First-principles data

## Ba2O6PbTi [Fm-3m, #225]
r²SCAN results
compression modulus: 151 GPa

## Na6BaSn2O6 [R-3]
r²SCAN results
E_form: -1.6 eV atom⁻¹

## Ge2P4Ta [R3m, #160]
r2SCAN+D4 results
E_form: -0.2 eV atom⁻¹

## CdTiN2 [Pna21]
r2SCAN with the gap of HSE06, with independent particles results
imaginary part of the film's refractive index at 248 nm: 1.54
film RI at 248 nm: 2.97

## 1T-PtS2 [P-3m1]
optB86b-vdW results
calculated lowest direct bandgap: 0.69 eV

## CoIrSb6 [C2/m]
r²SCAN results
E_form: -0.3 eV atom⁻¹

## stannous oxide (SnO) [P213, #198]
TASK results
calculated energy band gap: 3.2 eV
experimental value: SnO (P4/nmm): band gap = 0.7 eV

## PaTiU [P-3m1, #164]
r²SCAN results
room-temperature resistivity: 40 micro-ohm cm

## HfN2Sc [P63/mmc, #194]
r²SCAN results
crystal density: 9.12 g/cc
formation energy ΔEcp relative to the most competing phases: 78 meV/atom
cohesive energy Ec: 7.03 eV atom⁻¹
density of states at the Fermi level: 0.33 per eV per atom

## BeCa2F4H2 [I-42m, #121]
r2SCAN+rVV10 results
cell volume per atom: 13 Å3/atom

## zincblende germanium carbide
r²SCAN results
cell volume per atom: 12 Å3/atom

## Sr4TiTa3O12 [P4/mmm], wavelength: 633, thickness: 10
r2SCAN, from the optical spectrum results
free-carrier plasma frequency ωp: 3.23 eV